Compound, Symmetry, Method, Result, measured
HfNCl, R-3m, hybrid DFT (HSE06), calculated smallest direct gap 3.63 eV, "smallest direct gap 4.0 eV (powder, optical spectroscopy)"
trigonal Na2TiF6, "P321, trigonal", r2SCAN+rVV10, density ρ 2.87 g/cc; energy above the convex hull of competing phases -46 meV per atom; energy of cohesion 4.88 eV/atom, "Na2TiF6 (hexagonal, P-3m1): density 2.78 g/cm³"